PET-MAD-S 1.6 (machine-learned potential) gives Al4P3N (#160) (remark: without LO-TO splitting) a highest Γ-point phonon frequency of 704 cm^-1.
Experimentally, unstrained CdO (rocksalt, Fm-3m) has a highest zone-centre phonon of 262 cm⁻¹ (infrared measurements). PBEsol predicts that CdO (Fm-3m) (+0.75% biaxial strain in the (111) plane) (remark: without LO-TO splitting) has a highest Γ-point phonon frequency of 249 cm^-1.
In experiments on InCuS2 (I-42d), the highest zone-centre phonon is 328 cm⁻¹ (infrared spectroscopy). PBEsol predicts that InCuS2 (P3m1) (remark: without LO-TO splitting) has a highest Γ-point phonon frequency of 356 cm^-1.
SevenNet-0 (machine-learned potential) predicts that Ag2InSn (#123) (remark: doubtful: it relaxed to a cell whose proportions differ from the given one's by over 8%; without LO-TO splitting) has a highest Γ-point phonon frequency of 99 cm^-1.
r²SCAN gives TlSe-type TlInSe2 (remark: without LO-TO splitting) a highest Γ-point phonon frequency of 232 cm^-1.
PET-OMAD-S (machine-learned potential) predicts that LuAg2 (I4/mmm) (remark: without LO-TO splitting) has a highest Γ-point phonon frequency of 137 cm^-1.
PET-OMat-S (machine-learned potential) gives RuPdSi2 (#123) (remark: without LO-TO splitting) a highest Γ-point phonon frequency of 376 cm^-1.
EAM (force field) gives TaW3 (#221) (same cell size and shape as TaCo3) (remark: without LO-TO splitting) a highest Γ-point phonon frequency of 322 cm^-1.
PET-OMat-S (machine-learned potential) gives CuZnP (#216) (remark: without LO-TO splitting) a highest Γ-point phonon frequency of 214 cm^-1.
In the lab, unstrained Sn (β-Sn, I41/amd) shows a highest zone-centre phonon of 132.5 cm⁻¹ (Γ5 mode, neutron scattering). GFN1-xTB (tight binding) predicts that beta-Sn (I41/amd) (-2.4% biaxial strain in the (001) plane) (remark: without LO-TO splitting) has a highest Γ-point phonon frequency of 234 cm^-1.
MACE-MPA-0 (machine-learned potential) predicts that AgNi2Sn (Fm-3m) (remark: without LO-TO splitting) has a highest Γ-point phonon frequency of 166 cm^-1.
PBEsol gives VZn3 (#221) (under 8 GPa pressure) (remark: without LO-TO splitting) a highest Γ-point phonon frequency of 305 cm^-1.
PBEsol gives RhPtAgAl3 (#99) (remark: without LO-TO splitting) a highest Γ-point phonon frequency of 352 cm^-1.
PBEsol predicts that BeZnS2 (#115) (remark: without LO-TO splitting) has a highest Γ-point phonon frequency of 566 cm^-1.
Experimentally, LiF (Fm-3m) has a highest zone-centre phonon of 305.2 cm⁻¹. PBEsol predicts that rock-salt LiF (remark: without LO-TO splitting) has a highest Γ-point phonon frequency of 315 cm^-1.
Measurements on SiC (3C (zinc blende), F-43m) at ambient pressure find a highest zone-centre phonon of 797.5 cm⁻¹ (292 K, FTIR reflectance). PBEsol predicts that 3C-SiC (under 6 GPa pressure) (remark: without LO-TO splitting) has a highest Γ-point phonon frequency of 809 cm^-1.